Calculated properties

Cu3 Ir1 [Fm$\bar{3}$m]; r2SCAN; minimum optical phonon frequency ω$_{min}$ at the Γ point (imaginary modes negative) 146.2 cm⁻¹
wurtzite MgS [P6$_3$mc]; MACE-MPA-0 (machine-learned potential); C$_{44}$ 20.45 GPa; Poisson's ratio (Voigt–Reuss–Hill average) 0.342; aggregate compressional wave velocity V$_P$ 6.310 km/s; transverse elastic wave velocity in the polycrystal 3.089 km/s; Debye temperature from elastic wave velocities 362.2 K
ordered GaSe$_{0.25}$S$_{0.75}$ [P3m1]; PBE+D3(BJ); volume 22.2 Å³/atom
Ag1 Cu1 O1 [Cmme]; PBE; electron effective mass m* 0.79 m_0
h-BN [P63/mmc], +2% biaxial strain in the (0001) plane; HSE06@PBE; computed lowest direct bandgap 4.676 eV; vs measured: BN (hexagonal (h-BN), P63/mmc): smallest direct gap = 6.4 eV (film, 300 K, photocurrent spectroscopy)
Bi1 Li2 Nb1 O6 [R$\bar{3}$], (0001) biaxial strain, ε = +0.8%; PBEsol; strain-induced change in total energy 0.708 meV/atom; average in-plane stress (tensile positive) 1.563 GPa
CuCrSnS4 [Imma], +3% shear strain between [100] and [001]; PBEsol; computed band gap 0.35 eV; vs measured: unstrained CuCrSnS4 (cubic, Fd-3m): band gap = 0.9 eV
Bi1 In1 S3, freestanding sheet, same cell size and shape as BiInSe$_3$; PBE+D3(BJ); computed lowest direct bandgap 1.586 eV
Mo3WSi8 [Immm], +0.5% biaxial strain in the (010) plane; r2SCAN; near-Fermi-level density of states (DOS, window half-width ≈ 0.4 eV) 0.091 states/eV per atom; strain-induced change in total energy 0.977 meV/atom; average in-plane stress (tensile positive) 2.506 GPa
zinc-blende AlP [F-43m], +2% biaxial strain in the (001) plane; HSE06@PBE; computed lowest direct bandgap 3.848 eV; vs measured: unstrained AlP (F-43m): smallest direct gap = 3.62 eV
Ge1 Mg2 O2 S2 [Cm], (001) biaxial strain, ε = -1.2%; MACE-MPA-0 (machine-learned potential); strain-induced change in total energy 1.784 meV/atom; average in-plane stress (tensile positive) -1.561 GPa
Co1 Fe2 O4 [Fd$\bar{3}$m]; PBE+U; total magnetic moment per atom 1.86 μB per atom; vs measured: saturation moment per atom = 0.529 μB (spinel)
ordered Zr$_{0.125}$Hf$_{0.875}$Si [Pmmm], P = 16 GPa; LDA; near-Fermi-level density of states (DOS, window half-width ≈ 0.4 eV) 0.415 states/eV per atom
Cd7S2Se5 [Immm], Immm order with 48% unlike pairs; PBE; lattice parameter along the a axis 4.003 Å; lattice parameter b 5.683 Å; cell length c 28.12 Å; ρ 6.467 g/cc; mean nearest-neighbour (NN) spacing 2.802 Å
CsCl-type NiAl, (001) biaxial strain, ε = +1.5%; PBEsol (remark: doubtful); strain-induced change in total energy 2.095 meV/atom
calcite-type FeBO$_3$ [R$\bar{3}$c]; PBEsol+U (remark: not the ground state); m$_h$* (harmonic average over directions) 1.645 m_0; maximum local spin moment 4.360 μB; vs measured: ordered moment = 4.7 μB (for Fe, 77 K)